## La4AlPt3Ge4 (C2, #5)
PET-OMAD-S (machine-learned potential) results
bulk modulus B0: 93 GPa

## 21R-SiC, under uniaxial strain of +3.6% in the [1-100] direction, other dimensions fixed
r²SCAN results
ΔE vs. the undeformed cell: 20.73 meV per atom
axial stress under uniaxial loading (tensile positive): 17.39 GPa

## ZnGeP2 (P-4m2, #115)
GGA-PBEsol results
cell volume per atom: 19.6 Å³ per atom
measured: ZnGeP2 (I-42d): volume 20.05 Å³/atom (diffraction)

## Rb2HfBr4I2 (C2/m, #12)
HSE results
cell volume per atom: 40.1 Å³ per atom

## Sc3Ir2In3 (P-62m, #189)
GGA-PBEsol results
bulk modulus B0: 112 GPa

## Ba2AuP (Fm-3m), +0.75% biaxial strain in the (111) plane
TASK results
calculated energy gap: 1.47 eV

## AgScGeO4 (I-4, #82)
r²SCAN results
effective mass of electrons: 0.55 m_0

## YSc2InN4 (Pmmm, #47)
GGA-PBEsol results
bulk modulus B0: 191 GPa

## MgAs3P (Pc, #7)
r²SCAN results
E_f: -0.31 eV/atom

## Mg2LaNbO6 (R3, #146)
GGA-PBEsol results
cell length a: 5.378 Å
c-axis lattice parameter: 14.25 Å
ρ: 5.253 g/cc
average distance from each atom to its closest neighbor: 2.018 Å

## CrB-type YGe (Cmcm), -0.8% biaxial strain in the (001) plane
HSEsol results
remark: without LO-TO splitting
highest-frequency Γ mode without LO–TO splitting: 225 1/cm

## Ti2WAl (P4/mmm, #123)
GGA-PBEsol results
Debye characteristic temperature from elastic data: 415.3 K

## NaNbTe2 (P-6m2, #187)
PET-OMat-S (machine-learned potential) results
bulk modulus B0: 46 GPa

## ZnAl2SnN4 (I-4, #82)
MACE-MPA-0 (machine-learned potential) results
GH: 85.80 GPa
Young's modulus (Voigt–Reuss–Hill average): 220.9 GPa
single-crystal elastic constant C11: 234.6 GPa
single-crystal elastic constant C12: 142.7 GPa
single-crystal elastic constant C13: 141.0 GPa
single-crystal elastic constant C33: 237.8 GPa

## SrSb2O4 (C2/m, #12)
HSE06+D3(BJ) results
calculated energy gap: 3.97 eV

## scheelite-type YVO4 (I41/a), -3% biaxial strain in the (100) plane, other dimensions held
HSE results
calculated energy gap: 4.41 eV
measured: unstrained YVO4 (I41/amd): optical gap 4.0 eV (approximate absorption edge)

## Zn3PtSn8 (Pm-3m, #221)
HSE results
cell volume per atom: 24.5 Å³ per atom

## MnP-type NiSi (Pnma, #62), uniaxially strained by -1% along [001]
r²SCAN results
near-Fermi-level density of states (DOS, window half-width ≈ 0.2 eV): 0.245 states/eV per atom
ΔE vs. the undeformed cell: 0.454 meV per atom
axial stress under uniaxial loading (tensile positive): -1.476 GPa

## TaAs (I41md), +1.5% shear strain between [001] and [110]
MACE-MPA-0 (machine-learned potential) results
frequency of the lowest Γ-point optical mode (negative values denote imaginary frequencies): 112.1 1/cm

## post-perovskite CaPtO3
PET-OMAD-S (machine-learned potential) results
cell volume per atom: 11.3 Å³ per atom
measured: volume 11.40 Å³/atom (diffraction)

## Cr2AlGaS6 (Cm)
PBEsol+DMFT results
maximum dynamically screened moment of a d shell in the paramagnetic state: 3.126 Bohr magnetons
instantaneous d-shell moment (maximum over sites): 3.331 Bohr magnetons

## NaCaP (P-62m)
LDA results
single-crystal elastic constant C13: 26.17 GPa
single-crystal elastic constant C33: 108.2 GPa
single-crystal elastic constant C44: 37.88 GPa
isotropic Poisson ratio (VRH): 0.210
longitudinal wave speed cL in a polycrystal: 6.338 km/s
polycrystalline shear wave velocity: 3.838 km/s

## Sc6AlGaSi4 (C2/m, #12), (001) biaxial strain, ε = -1.6%
vdW-DF2 results
cell volume per atom: 19.1 Å³ per atom

## Fr3CsPt2H4 (Amm2, #38), +3% biaxial strain parallel to (100), zero out-of-plane strain
HISS results
calculated minimum vertical band gap: 2.249 eV
ΔE vs. the undeformed cell: 4.626 meV per atom
⟨σ∥⟩ (tension positive): 0.807 GPa